Compound	Symmetry	Case	Functional	Remark	Result	experimental value
Hg2NiTeO6	R-3	-	HSE06	not the ground state	calculated largest Eg near the Fermi energy 1.781 eV; calculated HOMO-LUMO gap 1.781 eV; highest spin moment of any atom 1.771 μB	-
Al5As2Sb3	Cm	Si incorporated on the As sublattice (SiAs) (site 1 of 2), on 1 of 6 sublattice sites	r2SCAN	-	calculated largest Eg near the Fermi energy 1.334 eV; calculated HOMO-LUMO gap 0.000 eV	-
ZrS3 (zirconium trisulfide)	P21/m	Ge incorporated on the S sublattice (GeS) (site 2 of 3), on 1 of 24 sublattice sites	r2SCAN+D3(BJ)	doubtful	calculated largest Eg near the Fermi energy 0.473 eV	undoped ZrS3 (ZrSe3 type, P21/m): optical gap 2.08 eV (single crystal, indirect exciton gap, E perpendicular to b, optical absorption)
Ag3AuS2	C2/c	neutral Ag vacancy (VAg) (12-fold site), 24 atoms per supercell	HSE06	-	calculated largest Eg near the Fermi energy 1.699 eV; calculated HOMO-LUMO gap 0.000 eV	-
zinc blende indium arsenide	F-43m	P incorporated on the In sublattice (PIn), on 1 of 16 sublattice sites	HSE06	-	calculated largest Eg near the Fermi energy 0.551 eV; calculated HOMO-LUMO gap 0.551 eV	undoped InAs (zincblende, F-43m): band gap 0.36 eV (298 K)
PbFe2HfO6	Amm2	H substituting for O (next to 1 Fe and 1 Hf), 5.56% H	HSE06	not the ground state	calculated largest Eg near the Fermi energy 1.970 eV; calculated HOMO-LUMO gap 1.970 eV; total spin magnetic moment of the cell 29 μB; highest spin moment of any atom 3.967 μB	-
In2GaAl5N8	Cm	neutral N vacancy (site 3 of 8), 32-atom cell	PBEsol	doubtful: the moment doesn't fit the electron count, so bands are partly filled on this k-mesh	calculated largest Eg near the Fermi energy 1.966 eV; calculated HOMO-LUMO gap 0.000 eV	-
InGa3Al2N6	Pmm2	-	r2SCAN+D3(BJ)	-	calculated largest Eg near the Fermi energy 1.900 eV; calculated HOMO-LUMO gap 1.900 eV	-
BaHgSnS4	Ama2	K incorporated on the Ba sublattice (KBa), on 1 of 4 sublattice sites	HSE06	-	calculated largest Eg near the Fermi energy 2.918 eV	undoped BaHgSnS4 (Ama2): band gap 2.77 eV (powder)
Li2SnGeS4	Cm	neutral Sn interstitial, 32-atom cell	r2SCAN	-	calculated largest Eg near the Fermi energy 0.969 eV; calculated HOMO-LUMO gap 0.969 eV	-
MgC2 (magnesium acetylide)	P42/mnm	Te incorporated on the Mg sublattice (TeMg), 12.5% Te substitution	HSEsol	-	calculated largest Eg near the Fermi energy 1.243 eV; calculated HOMO-LUMO gap 1.243 eV	-
Cd6HgTe7	P1	-	DSH	-	calculated largest Eg near the Fermi energy 1.232 eV; calculated HOMO-LUMO gap 1.232 eV	-
CsSnGaF6	P1	neutral F vacancy (VF) (site 1 of 6), 27 atoms per supercell	HSE06	-	calculated largest Eg near the Fermi energy 2.019 eV; calculated HOMO-LUMO gap 1.703 eV; total spin magnetic moment of the cell 1 μB	-
SiSe2 (silicon diselenide)	P21/c	Te incorporated on the Se sublattice (TeSe) (site 3 of 4), on 1 of 32 sublattice sites	rVV10	-	calculated largest Eg near the Fermi energy 1.812 eV; calculated HOMO-LUMO gap 1.812 eV	undoped SiSe2 (phase not stated): band gap 2.4 eV
PNO	I212121	Sb incorporated on the P sublattice (SbP), on 1 of 12 sublattice sites	PBEsol	doubtful: the cell isn't fully relaxed	calculated largest Eg near the Fermi energy 2.850 eV; calculated HOMO-LUMO gap 2.850 eV	-
CaLaCuTe3	Cmcm	Hg incorporated on the Cu sublattice (HgCu), on 1 of 6 sublattice sites	r2SCAN	-	calculated largest Eg near the Fermi energy 1.012 eV; calculated HOMO-LUMO gap 0.000 eV	-